DFT results

Compound & Space group & System & Theory & Remark & Result & expt. \\
\hline
La2Au4GaGe3 & C222 & As substituting for Ge (4-fold site), 1 in 9 & r²SCAN & - & cell length a 6.290 Å; unit-cell edge length b 6.307 Å; c 10.60 Å; mean distance between the dopant and its 4 nearest neighbours 2.660 Å; ΔV$_{atom}$/V$_{atom}$ 0.335 % & - \\
Hg$_3$BeTe$_4$ & P$\bar{4}$3m & Al dopant on a Hg site, site fraction 1/12 & r²SCAN & - & cell length a 6.337 Å; mean distance between the dopant and its 4 nearest neighbours 2.670 Å; ΔV$_{atom}$/V$_{atom}$ -0.068 % & - \\
Ti$_5$Si$_2$Bi & Fmmm & Al dopant on a Si site, site fraction 1/8 & r²SCAN & - & cell length a 9.436 Å; unit-cell edge length b 9.451 Å; c 12.22 Å; mean distance between the dopant and its 9 nearest neighbours 2.643 Å; ΔV$_{atom}$/V$_{atom}$ 0.735 % & - \\
CoTi$_4$Zr & P4/mmm & W dopant on a Zr site, site fraction 1/4 & PBEsol & - & cell length a 2.944 Å; c 10.94 Å; mean distance between the dopant and its 12 nearest neighbours 2.953 Å; ΔV$_{atom}$/V$_{atom}$ -2.082 % & - \\
RhNb$_2$ & I4/mcm & - & r²SCAN & - & cell length a 6.258 Å; c 5.235 Å; mass per unit volume 9.355 g/cc; mean nearest-neighbour (NN) spacing 2.676 Å; shortest nearest-neighbor distance 2.617 Å & - \\
weberite-type Ca$_2$Sb$_2$O$_7$ & - & Ir dopant on a Sb site (site 1 of 2), site fraction 1/8 & r²SCAN & - & cell length a 7.320 Å; unit-cell edge length b 10.20 Å; c 7.453 Å; mean distance between the dopant and its 6 nearest neighbours 1.970 Å; ΔV$_{atom}$/V$_{atom}$ -0.556 % & - \\
1T-SiTe2 & P-3m1 & Ir substituting for Si, 1 in 9 & r²SCAN+rVV10 & - & cell length a 3.796 Å; c 6.714 Å; mean distance between the dopant and its 6 nearest neighbours 2.653 Å; ΔV$_{atom}$/V$_{atom}$ -0.488 % & - \\
CrTi$_4$CN$_4$ & C2/m & - & PBEsol & not the ground state & cell length a 9.809 Å; unit-cell edge length b 2.975 Å; c 7.237 Å & - \\
AlSiP$_3$ & Pnma & - & r²SCAN & - & cell length a 5.881 Å; unit-cell edge length b 9.883 Å; c 6.103 Å & a = 5.861, b = 9.872, c = 6.088 Å (diffraction, on the paper's own axes) \\
Cs$_2$Ge$_3$Te$_5$ & C2/m & - & r²SCAN & - & cell length a 17.77 Å; unit-cell edge length b 4.375 Å; c 11.33 Å & - \\
InHf$_4$N & P2/m & - & r²SCAN & - & cell length a 5.426 Å; unit-cell edge length b 3.224 Å; c 12.99 Å; β angle of the conventional unit cell 98.25 deg & - \\
Cu$_3$PSe$_4$ & Pmn2$_1$ & I dopant on a Se site (site 3 of 3), site fraction 1/16 & r²SCAN & - & cell length a 7.827 Å; unit-cell edge length b 6.707 Å; c 6.396 Å; mean distance between the dopant and its 4 nearest neighbours 2.704 Å; ΔV$_{atom}$/V$_{atom}$ 2.856 % & - \\
delafossite GaAgO$_2$ & R$\bar{3}$m & Hf dopant on a Ga site, 25% Hf-doped & r²SCAN & - & cell length a 3.039 Å; c 19.37 Å; mean distance between the dopant and its 6 nearest neighbours 2.081 Å; ΔV$_{atom}$/V$_{atom}$ 7.886 % & - \\
TaGe & P213 & Sn substituting for Ge, 1 in 16 & r²SCAN & - & cell length a 5.129 Å; mean distance between the dopant and its 13 nearest neighbours 2.982 Å; ΔV$_{atom}$/V$_{atom}$ 1.197 % & - \\
rocksalt NbC & - & Mg dopant on a Nb site, site fraction 1/16 & r²SCAN & - & cell length a 4.480 Å; mean distance between the dopant and its 6 nearest neighbours 2.254 Å; ΔV$_{atom}$/V$_{atom}$ -0.106 % & - \\
Zn$_2$Cd$_3$S$_4$Te & C2 & - & r²SCAN & - & cell length a 5.814 Å; unit-cell edge length b 29.19 Å; c 4.090 Å & - \\
PdIr$_2$Zr & P4/mmm & W dopant on a Zr site, site fraction 1/8 & r²SCAN & - & cell length a 3.989 Å; c 3.892 Å; mean distance between the dopant and its 12 nearest neighbours 2.739 Å; ΔV$_{atom}$/V$_{atom}$ -0.808 % & - \\
BiInRb$_2$I$_6$ & R3 & Br dopant on an I site (site 2 of 2), site fraction 1/24 & HSE06 & - & cell length a 8.821 Å; c 22.15 Å; mean distance between the dopant and its 2 nearest neighbours 3.063 Å; ΔV$_{atom}$/V$_{atom}$ -0.593 % & - \\
Ga$_2$ScYN$_4$ & P2/m & - & r²SCAN & - & cell length a 5.367 Å; unit-cell edge length b 3.201 Å; c 5.543 Å & - \\
Cd$_5$MgS$_2$Se$_4$ & R3 & Zn dopant on a Cd site (next to 1 S and 3 Se), site fraction 1/10 & r²SCAN & - & cell length a 7.330 Å; c 20.63 Å; mean distance between the dopant and its 4 nearest neighbours 2.443 Å; ΔV$_{atom}$/V$_{atom}$ -1.964 % & - \\
K2TiBr4I2 & C2/m & - & HSE06 & - & cell length a 13.32 Å; unit-cell edge length b 7.551 Å; c 7.798 Å; mass per unit volume 3.533 g/cc; mean nearest-neighbour (NN) spacing 2.769 Å; β angle of the conventional unit cell 123.0 deg & - \\
rhombohedral BiBaO$_3$ & - & K dopant on a Bi site (site 2 of 2), site fraction 1/8 & r²SCAN & - & cell length a 6.175 Å; c 14.96 Å; mean distance between the dopant and its 6 nearest neighbours 2.434 Å; ΔV$_{atom}$/V$_{atom}$ -0.664 % & - \\
Ta$_2$CaBa$_3$O$_9$ & P$\bar{3}$m1 & - & HSE06 & - & cell length a 5.901 Å; c 7.297 Å & a = 5.903, c = 7.274 Å (powder, time-of-flight neutron diffraction) \\
NiPtCo$_4$Fe$_6$ & P4mm & Al dopant on a Co site (site 3 of 4), 25% Al-doped & r²SCAN & - & cell length a 2.752 Å; c 19.11 Å; mean distance between the dopant and its 8 nearest neighbours 2.592 Å; ΔV$_{atom}$/V$_{atom}$ 1.481 % & - \\
Ag$_4$Ba$_2$SbAs$_3$ & C222 & Ge dopant on an As site (5-fold site), site fraction 1/9 & PBEsol & - & cell length a 6.497 Å; unit-cell edge length b 6.479 Å; c 11.09 Å; mean distance between the dopant and its 5 nearest neighbours 2.621 Å; ΔV$_{atom}$/V$_{atom}$ 0.004 % & - \\
β-NaFeO2-type ZnGeN$_2$ & - & Si dopant on a N site (site 1 of 2), site fraction 1/16 & HSE06 & - & cell length a 5.488 Å; unit-cell edge length b 6.544 Å; c 5.298 Å; mean distance between the dopant and its 4 nearest neighbours 2.266 Å; ΔV$_{atom}$/V$_{atom}$ 4.597 % & - \\
SnCa$_2$O$_4$ & Imma & Ga dopant on a Sn site, site fraction 1/4 & r²SCAN & - & cell length a 6.432 Å; unit-cell edge length b 6.609 Å; c 9.488 Å; mean distance between the dopant and its 6 nearest neighbours 2.064 Å; ΔV$_{atom}$/V$_{atom}$ -1.558 % & - \\
Ta3Cu & Pm-3n & - & r²SCAN & - & cell length a 5.097 Å & - \\
Nb2Mn3Ge & P63/mmc & Ti substituting for Nb, 1 in 12 & r²SCAN & doubtful & cell length a 4.933 Å; c 8.014 Å; mean distance between the dopant and its 16 nearest neighbours 2.922 Å; ΔV$_{atom}$/V$_{atom}$ 0.233 % & - \\
hexagonal CdLiBO$_3$ & - & Sb dopant on a Cd site, site fraction 1/6 & r²SCAN & - & cell length a 8.356 Å; c 3.299 Å; ΔV$_{atom}$/V$_{atom}$ 2.401 % & - \\
Ag7Cu & Fm-3m & Co substituting for Cu, 1 in 4 & PBEsol & - & cell length a 8.010 Å; mean distance between the dopant and its 12 nearest neighbours 2.826 Å; ΔV$_{atom}$/V$_{atom}$ -0.155 % & - \\
Y2HfN3 & P-3m1 & - & r²SCAN & - & cell length a 3.345 Å; c 8.307 Å; mass per unit volume 8.215 g/cc; mean nearest-neighbour (NN) spacing 2.337 Å; shortest nearest-neighbor distance 2.285 Å & - \\